First-principles data

When rhombohedral Fe3 Ge1 Zn2 [#166] (up-up-down spin configuration) is calculated with GGA-PBEsol, the net magnetic moment μ is 0.23 μB/atom. We ran MACE-MPA-0 (machine-learned potential) on tetragonal Co1 Ga2 Ni1 [#99] and found that its atomic volume is 12.2 Å³ per atom. We ran PBEsol+DMFT on tetragonal Co5 Cu1 Ni1 [#107] and found that its largest paramagnetic-state d-shell local moment at long times is 1.070 μB, its largest equal-time local magnetic moment of any d shell is 1.661 μB and its mass enhancement m*/m is 2.366. In experiments on NbIr3 (Pm-3m), the volume is 14.72 Å³/atom (diffraction). We ran TM on NbIr3 [Pm-3m] and found that its atomic volume is 14.7 Å³ per atom. We ran HSE on hexagonal ordered Ge1.5Si1.5N4 [#174] and found that its atomic volume is 11.3 Å³ per atom. We ran MACE-MPA-0 (machine-learned potential) on tetragonal Hg4 Mg1 S4 Te1 [#119] and found that its E_form is -0.38 eV atom⁻¹. We ran optB88-vdW on rhombohedral Cl2 Hg1 [#166] (keeping the CdCl2 lattice) and found that its incompressibility is 30 GPa. We ran GGA-PBEsol on tetragonal Al2 La1 Pd2 [#129] ((001) plane strained biaxially by +1%) and found that its atomic volume is 19.3 Å³ per atom. When InAlW2O8 [P-3m1] is calculated with HSE, the E_onset (α = 10 μm⁻¹) is 5.379 eV, the reflectance at 589 nm is 9.114 %, the refractive index at 589 nm is 1.865, the extinction coefficient at 589 nm is 0.000 and the refractive index at 193 nm is 2.344. We ran r²SCAN on tetragonal Nb2 Pb1 Ti1 [#131] and found that its average DOS within approximately ±0.2 eV of the Fermi level is 1.048 states/eV per atom, its spin polarization P close to the Fermi level is 3.32 % and its maximum site-projected spin moment is 0.861 μB. When trigonal C1 Cr1 Ga1 Zr1 [#156] is calculated with r²SCAN+rVV10, the net magnetic moment μ is 0.45 μB/atom. When tetragonal Cd3 Ga1 In4 Zr8 [#139] is calculated with PET-OMat-S (machine-learned potential), the atomic volume is 21.6 Å³ per atom. We ran DFT-LDA on SrCuSeF [P4/nmm] and found that its orientationally averaged effective hole mass (harmonic average) is 0.571 m_0. We ran v2-sregTM on orthorhombic Fe4 Mn1 Pt3 [#47] and found that its average DOS within approximately ±0.2 eV of the Fermi level is 0.752 states/eV per atom, its spin polarization P close to the Fermi level is -48.39 % and its maximum site-projected spin moment is 3.509 μB. We ran LDA+U on trigonal F6 Li2 V1 [#162] and found that its theoretical energy band gap is 0.00 eV. We ran evGW@r²SCAN on C8H6F3NO [P-1] (at 4.5 GPa) and found that its theoretical minimum direct band gap is 6.020 eV.